Simulation summary

r2SCAN run on LiCaLaWO6 in P-1, (01-1)-oriented surface (remark: may be polar) finished: specific surface energy = 1.03 J/m²
r2SCAN run on Rh2(TeO3)3 in Pnma finished: bulk modulus K = 88 GPa
HSE06 run on CuGe10MoTe8Se4 in P3m1 finished: calculated band gap = 0.59 eV
r2SCAN run on CoNi3As4 in Pmma, (001) surface, slab: large finished: r²SCAN ΔE_ads(H) = -0.12 eV, r²SCAN ΔE_ads(S) = -0.49 eV, hydrogen adsorption energy minus sulfur adsorption energy with the r2SCAN meta-GGA functional = 0.37 eV
HSE06 run on SrTi2O5 in Cmcm finished: net magnetization = 0.00 μ_B/atom
HSE06 run on CuAlO2 in Pna2_1 finished: volume = 11.1 Å^3/atom; vs observed: CuAlO2 (R-3m): volume = 10.04 Å³/atom (diffraction)
HSE06, as a correction to r²SCAN+rVV10 run on CuNbO3 in C2/m, (110)-oriented surface finished: ionization potential from the HSE06 hybrid functional = 7.09 eV, electron affinity (EA) from the HSE06 hybrid functional = 4.84 eV
r²SCAN+rVV10 run on NdTa2O6F in Imma finished: ΔE_f = -3.42 eV per atom
r2SCAN run on Nb3V9Au6C8 in P31m, (0001)-oriented surface (remark: on the second side of (0001), next to Au) finished: r2SCAN activation energy for H2O dissociation from the gas phase = 1.35 eV, kinetic barrier to dissociation of surface-bound H2O with the r2SCAN meta-GGA = 1.61 eV, DFT-r2SCAN transition-state energy for bond cleavage in H2O = 1.35 eV, energy of dissociatively adsorbed H2O with adjacent fragments, using the r²SCAN functional = 1.31 eV
r2SCAN run on Ag3As in Pmmn finished: net magnetization = 0.00 μ_B/atom
r2SCAN run on NbMo7Ge4Si12 in P4/mmm finished: ΔE_f = -0.38 eV per atom
r²SCAN+U+rVV10 run on MnScReO7 in P-3, (0001)-oriented surface finished: ionisation energy I at the semilocal level = 8.32 eV, χ (semilocal DFT) = 5.61 eV
r2SCAN run on VMoAl3Si in C2 finished: average energy of a set of vacancies = 2.49 eV
PBEsol run on CaPuO4 in R-3m finished: volumetric mass density = 7.86 g/cc, energy relative to competing phases = -51 meV/atom, Fermi-level density of states = 1.04 per eV per atom
r²SCAN+rVV10 run on CuInZr2S6 in P2_1/m finished: ΔE_f = -1.28 eV per atom
r²SCAN+rVV10 run on Mg3SiO in C2/c finished: volumetric mass density = 2.03 g/cc, energy relative to competing phases = 155 meV/atom, cohesive energy = 3.80 eV per atom
r2SCAN run on NiPd in Fd-3m finished: ΔE_f = 0.02 eV per atom
r²SCAN+rVV10 run on Sc33As8S32 in C2/m finished: modulus of elasticity in shear = 42 GPa, modulus of elasticity = 103 GPa
r2SCAN run on Ti5Pd2C4 in R-3m finished: volume = 11.8 Å^3/atom
r2SCAN run on CrB-type VB in Cmcm finished: volumetric mass density = 5.72 g/cc, energy relative to competing phases = -56 meV/atom, cohesive energy = 6.35 eV per atom, Fermi-level density of states = 0.28 per eV per atom; vs observed: density = 5.6 g/cm³ (orthorhombic, theoretical density)
r2SCAN run on ScRh3Ge2 in Imma finished: modulus of elasticity in shear = 72 GPa, modulus of elasticity = 185 GPa
r2SCAN run on Ni3Pt8Cu in P-3m1 finished: volume = 14.2 Å^3/atom
r²SCAN+rVV10 run on YSc3C3 in P2_13 finished: ΔE_f = -0.57 eV per atom
r2SCAN run on ZnZrSn5O13 in C2/m, (10-1)-oriented surface finished: specific surface energy = 1.06 J/m²
r2SCAN run on Y4Ni17Ru3 in P-62m finished: volumetric mass density = 8.37 g/cc, energy relative to competing phases = 38 meV/atom, cohesive energy = 5.00 eV per atom, Fermi-level density of states = 0.91 per eV per atom
r2SCAN run on Cs3ZrNbAs4 in P2_12_12_1 finished: bulk modulus K = 15 GPa
PBEsol run on V4W5S in Cmcm finished: ΔE_f = -0.29 eV per atom
HSE06 run on K2BeSiS4 in P2/c finished: calculated minimum direct band gap = 4.62 eV
RPBE run on Ta4N5 in I4/m, compare: mixture finished: V_0 (RPBE) = 11.48 Å^3/atom, energy of formation E_f at the RPBE level = -0.906 eV per atom
r²SCAN+rVV10 run on Ba5Pb3 in P6_3/mcm finished: ΔE_f = -0.67 eV per atom
r²SCAN+rVV10 run on V2O5·3H2O in P1 finished: volumetric mass density = 2.51 g/cc, cohesive energy = 4.57 eV per atom; vs observed: V2O5(H2O)3 (navajoite): density = 2.56 g/cm³
r2SCAN run on Li2CeCl6 in P4_2/mnm finished: ΔE_f = -2.15 eV per atom